First-principles data

Formula	Space group	Case	experimental value	Method	Remark	Result
ZrNbBSi	R3m	-	-	DFT (PBE)	-	volume per atom 15.7 A^3/atom
orthorhombic NiGe	Pnma	(010) surface, 6.9 Å film	-	DFT (PBE)	-	vacuum work function 4.58 eV
Ni2GeSi	P21	-	-	PET-OMat-S (machine-learned potential)	without LO-TO splitting	highest Γ-point phonon frequency 356 1/cm
Si6ON7	Pm	close dopant pair	-	PET-OMat-S+D3(BJ) (machine-learned potential)	-	pair interaction energy E_int (negative values indicate attraction) 0.855 eV
MnFe2 (001) surface	Fmmm	slab thickness = 11.9 Å	-	DFT (PBEsol)	-	surface energy γ 2.92 J/m²
Al4As3Sb	R3m	-	-	DFT (PBE)	-	volume per atom 25.1 A^3/atom
NbW3S7Se	P3m1	neutral S vacancy (VS) (site 5 of 7), supercell of 36 atoms	-	PBE+D3(BJ)	-	average outward displacement of the defect's nearest neighbors -0.023 Å; largest host-atom relaxation distance 0.026 Å
TaCo2Ni	R-3m	-	-	DFT (r2SCAN)	-	heat of formation -0.20 eV/atom
HfPbSi4N8	P1	-	-	SevenNet-l3i5 (machine-learned potential)	-	heat of formation -0.64 eV/atom
Sn3Si5	R3m	neutral Si vacancy (site 5 of 5), 32-atom cell, Si-rich	-	PET-OMat-S (machine-learned potential)	-	defect formation enthalpy ΔH_f 1.27 eV
yttrium tantalate	I-4m2	-	YTaO4 (P2/c): volume 12.22 Å³/atom (diffraction)	MACE-MPA-0+D3(BJ) (machine-learned potential)	-	volume per atom 15.0 A^3/atom
Si2GeSn	P3m1	neutral Sn-on-Si antisite (next to 3 Ge and 1 Si), 32-atom cell, from the pure elements	-	DFT (PBE)	doubtful: it includes the strain energy of another functional's geometry	defect formation enthalpy ΔH_f 0.31 eV
WSeTe	Imm2	two-dimensional (2D) nanosheet, number of layers: 1	-	rev-vdW-DF2	-	electron affinity χ 3.83 eV
SrFCl (11-20) surface	P63/mmc	slab thickness = 6.2 Å	-	PBE+D3	-	valence band maximum below the vacuum level 5.75 eV
Ge2SSe	Pmc21	two-dimensional (2D) nanosheet, 4-layer slab	Ge2SSe (alloy, Pnma): ionisation energy 5.6 eV (XPS)	LAK	doubtful	valence band maximum below the vacuum level 4.55 eV
wurtzite GeC	P63mc	(10-10) surface, 11.2 Å film, hydrogen-capped	-	HSE06@PBE	-	calculated electronic band gap 3.51 eV